Computed values

In3AsSe3 (space group #160) (start: r²SCAN) was studied in GW (G₀W₀@r2SCAN), where its theoretical band-gap energy equals 1.58 eV. Within r2SCAN+rVV10, Tl2Ac2SnTe5 (space group Cm) is found to have a frequency of the lowest-lying optic mode at the zone centre of 32 1/cm and a maximum phonon frequency ω_max of 142 1/cm. Within DFT-HSE06, Li2CdGeO4 (space group #121) is found to have a theoretical smallest direct gap of 4.11 eV. Within DFT-r2SCAN, Li2Hg (space group P6/mmm) is found to have an integrated solar absorptance A_sol of an optically flat surface of 16 %, a −ε1/ε2 at 555 nm of 3.27, a reflectivity at 555 nm of 86 %, a light transmittance τv of a layer of thickness 10 nm under daylight illumination of 41 %, a reflectance contrast between polarisations at 555 nm of 4 points and an intermediate-to-maximum principal plasma frequency ratio of 0.82. Sc2CO (space group #194) was studied in DFT-r2SCAN, where its net spin moment equals 0.00 μ_B/atom. Within PBEsol, quasi-harmonic to first order, LaRu4P12 (space group #204) is found to have an average linear thermal expansion coefficient from 300 to 1000 K calculated with PBEsol of 7.2 10⁻⁶/K, a PBEsol coefficient of linear thermal expansion (CLTE) at 300 K, averaged over the three axes of 6.3 10⁻⁶/K, a PBEsol Grüneisen parameter γ at 300 K of 1.43 and a PBEsol thermal pressure coefficient at 300 K of 3.30 MPa/K. Within r2SCAN+U, Li4MnOF4 (space group #139) is found to have a ρ of 3.22 g/cm³ and an energy relative to the most stable decomposition products of 53 meV atom⁻¹. Within DFT-r2SCAN, Lu2PBr2 (space group #164) is found to have a resistivity ρ at 300 K of 29.4 μΩ-cm. Within phonons alone in PBEsol, at 300 K, MgRhCd (space group #107) is found to have an electron mean free path λ (300 K) of 17.0 nm. ScAcO3 (space group #167) was studied in an independent-particle absorption spectrum (r2SCAN, shifted to HSE06's gap), where its photon energy at which the absorption coefficient reaches 1 μm⁻¹ equals 6.00 eV, its high-frequency dielectric constant ε∞ in the independent-particle approximation equals 4.18, its spread in the absorption edge across light polarizations equals 0.06 eV, its α(589 nm) equals 0.00 per μm, its birefringence (λ = 589 nm) equals 0.044 and its theoretical energy of the absorption threshold above the fundamental gap equals 0.26 eV. Within DFT-r2SCAN, Ti3Cu (space group #123) is found to have a ρ of 5.48 g/cm³, an energy relative to the most stable decomposition products of 37 meV atom⁻¹, a cohesive energy (E_coh) of 4.54 eV per atom and a N(EF) of 0.72 per eV per atom. As measured, YSi2 (P6/mmm) has a volume of 17.71 Å³/atom (diffraction). YSi2 (space group P6/mmm) was studied in DFT-r2SCAN, where its cell volume per atom equals 19.1 A^3/atom.